First-principles data

VZnP₂S₆ in C2 / r2SCAN+rVV10 / shear modulus G 22 GPa / elastic modulus 56 GPa
Co-Sn compound CoSn₈ in P6̄2m / DFT (r2SCAN) / density ρ 7.38 g/cm^3 / ΔE vs. competing phases 177 meV atom⁻¹ / cohesion energy 3.25 eV/atom / total density of states (TDOS) at EF 0.53 per eV per atom
GdCuO2 in R-3m / DFT (r2SCAN) / density ρ 6.56 g/cm^3 / ΔE vs. competing phases 22 meV atom⁻¹ / cohesion energy 5.90 eV/atom
ZrVO₄ (zirconium vanadium oxide) in P2/c / r2SCANh / band gap calculated with the r2SCANh hybrid functional 2.16 eV / ΔEg (smallest vertical gap minus band gap, r²SCANh) 0.07 eV
Ga4VO8 in C2/m / r2SCAN+U (remark: the magnetic order is undecided) / maximum local moment m_max 0.82 μB / saturation magnetization 0.08 T / min(E_non-FM) − EFM 0.0 meV per magnetic atom
La3Th3Si4 in Amm2 / the RPA on the volume (on r2SCAN's orbitals) / RPA equilibrium volume 26.09 Å³/atom
Ba4Hf3O10 in I4/mmm / DFT (r2SCAN) / bulk modulus B0 143 GPa
HP-Bi₂O₃, (101̄0) facet / r2SCAN+rVV10 / IP 5.5 eV
MgZrN₂ (magnesium zirconium nitride) in I4₁/amd / r2SCAN, at 300 K with vibrations / phonon-corrected volume V at 300 K from the r2SCAN meta-GGA 11.58 Å³/atom
Sc-Zn compound Sc₂Zn in Cmcm / DFT (r2SCAN) / density ρ 4.20 g/cm^3 / ΔE vs. competing phases 44 meV atom⁻¹ / cohesion energy 3.42 eV/atom / total density of states (TDOS) at EF 1.03 per eV per atom
tuite (Ca₃P₂O₈) / DFT (r2SCAN) / bulk modulus B0 113 GPa; vs experiment: bulk modulus = 100.2 GPa (powder, 300 K, synchrotron XRD in diamond-anvil cell to 40 GPa)
PrCoB (praseodymium cobalt boride) in P4/nmm / r2SCAN+rVV10 / mean atomic volume 17 Å³/atom
Ti3GeC2 in P63/mmc / DFT (r2SCAN) / magnetic moment per atom 0.0 μB/atom
monoclinic TaBiBa₂O₆ / DFT (r2SCAN) / shear modulus G 46 GPa / elastic modulus 125 GPa
hexagonal InGdO₃ / hybrid DFT (HSE06) / mean atomic volume 14 Å³/atom; vs experiment: volume = 14.27 Å³/atom (273 K, diffraction)
Mo₂Mn₃Si (molybdenum manganese silicide) in P6₃/mmc, (0001) facet / DFT (r2SCAN) / surface energy γ 2.6 J/m^2
ZnMg₂SeS₂ in Cmc2₁, (110) facet / DFT (r2SCAN) / surface energy γ 0.5 J/m^2
MoSi2-type Al₂Os / DFT (r2SCAN) / ΔHf -0.6 eV/atom
ZrV₆P₄ (zirconium vanadium phosphide) in P6̄m2 / the RPA on formation and cohesion (on r2SCAN's orbitals) (remark: from hcp Zr) / compound formation energy from RPA total energies -0.88 eV/atom
Mg-Pd compound Mg₅Pd in P6̄2m / the RPA on formation and cohesion (on r2SCAN's orbitals) / RPA atomization energy per atom 1.95 eV/atom / compound formation energy from RPA total energies -0.22 eV/atom
Y₂CoSe (yttrium cobalt selenide) in Cmcm / DFT (r2SCAN) / mean atomic volume 23 Å³/atom
V-Mn-Co-Ga compound VMnCoGa in P4̄3m / DFT (r2SCAN) / ΔHf -0.3 eV/atom
RbK₂Au₃P₂ (rubidium potassium gold phosphide) in R3̄m / r2SCAN+rVV10 / density ρ 6.42 g/cm^3 / ΔE vs. competing phases -13 meV atom⁻¹ / cohesion energy 3.21 eV/atom
AlCuTeSe in I2₁2₁2₁, (101) facet / r2SCAN+rVV10 / surface energy γ 0.6 J/m^2